DFT results

SevenNet-l3i5 (machine-learned potential) gives tetragonal O4SiZr (I-4m2) a heat of formation of -2.75 eV/atom. Experimentally, O4SiZr (I41/amd) has a formation enthalpy of -2034 kJ/mol, or -3.514 eV per atom.
PBEsol gives tetragonal AsO4Sc (I4_1/a) a direction-averaged optical dielectric constant of 4.694, a mean long-wavelength refractive index of 2.167 and a birefringence (ne − no) of -0.071.
TM gives CdHgZn2Se4 (P3m1) a theoretical E_gap of 0.37 eV.
SevenNet-0+D3(BJ) (machine-learned potential) predicts that triclinic AgGaP2SSe5 (P1) (remark: without LO-TO splitting) has a highest optical phonon frequency at Γ of 465 cm⁻¹.
r2SCAN predicts that tetragonal GeNbY (P4/nmm) has an atomic volume of 21.2 Å3/atom.
rev-vdW-DF2 predicts that cubic Mo3Nb (Fm-3m) has a heat of formation of -0.09 eV/atom.
HISS predicts that monoclinic ordered CdSnP1.5Sb0.5 (C2) (+3% equibiaxial strain in (010)) has an atomic volume of 27.8 Å3/atom.
HSE06 gives tetragonal Ag4As4Au3Cu (I-42m) an atomic volume of 18.6 Å3/atom.